Calculated properties

| Compound | Space group | Case | Theory | Remark | Result | experimental value |
|---|---|---|---|---|---|---|
| BaCaMg | Imma | - | DFT-PBEsol | - | lowest optical phonon frequency at Γ (imaginary shown as negative) 33.08 cm^-1; electron-phonon interaction constant lambda 0.372; electronic MFP λe (T = 300 K) 3.982 nm | - |
| In3Ga3As2P4 | Pmm2 | - | PET-OMAD-S (machine-learned potential) | - | lowest optical phonon frequency at Γ (imaginary shown as negative) 42.38 cm^-1; directionally averaged lattice thermal conductivity κL at 300 K 16.24 W/m-K; orientation-averaged phonon thermal conductivity at 300 K for isotopically pure material 16.40 W/m-K | - |
| FeSi-type RuSi | P213 | +3% uniaxial strain along [001], other dimensions held | rVV10 | - | lowest optical phonon frequency at Γ (imaginary shown as negative) 150.7 cm^-1 | - |
| BaHgAsH | P4/nmm | -1.5% biaxial strain in the (001) plane, other dimensions held | HSE03 | doubtful: it relaxed to a cell whose proportions differ from the given one's by over 8% | lowest optical phonon frequency at Γ (imaginary shown as negative) 11.34 cm^-1 | - |
| 2H-tin(IV) sulfide | - | +1.5% shear strain between [1-100] and [0001] | PET-MAD-S 1.6+D3(BJ) (machine-learned potential) | - | lowest optical phonon frequency at Γ (imaginary shown as negative) 202.5 cm^-1; directionally averaged lattice thermal conductivity κL at 300 K 10.32 W/m-K; lattice thermal conductivity perpendicular to the c axis at 300 K 14.61 W/m-K; κL,c(300 K) 1.752 W/m-K; orientation-averaged phonon thermal conductivity at 300 K for isotopically pure material 10.55 W/m-K | SnS2 (P-3m1): thermal conductivity = 3.45 W/(m K) (nanostructure, 16 nm, in the basal plane, 295 K, microfabricated thermoelectric measurement platform) |
| ordered In0.4Ga0.4Al0.2Sb | Imm2 | - | DFT-r2SCAN | - | lowest optical phonon frequency at Γ (imaginary shown as negative) 41.05 cm^-1 | - |
| Sn3Pb2Si3 | P3m1 | - | optPBE-vdW | - | lowest optical phonon frequency at Γ (imaginary shown as negative) 28.97 cm^-1 | - |
| Ga2Al2N3P | P3m1 | +0.8% biaxial strain in the (0001) plane | DFT-HSE06 | - | lowest optical phonon frequency at Γ (imaginary shown as negative) 78.33 cm^-1 | - |
| strontium zincate | Pnma | at 8 GPa | rigid-ion Morse (force field) | - | lowest optical phonon frequency at Γ (imaginary shown as negative) 35.22 cm^-1 | - |
| LaZnPN | R3m | - | DFT-HSE06 | - | lowest optical phonon frequency at Γ (imaginary shown as negative) 83.36 cm^-1 | - |
| tritin tetraoxide | P2_1/c | - | DFT (LDA) | - | lowest optical phonon frequency at Γ (imaginary shown as negative) 79.58 cm^-1 | - |
| Hg4Se3Te | R3m | +2.4% biaxial strain in the (11-20) plane | PET-MAD-S 1.6 (machine-learned potential) | - | lowest optical phonon frequency at Γ (imaginary shown as negative) 18.42 cm^-1 | - |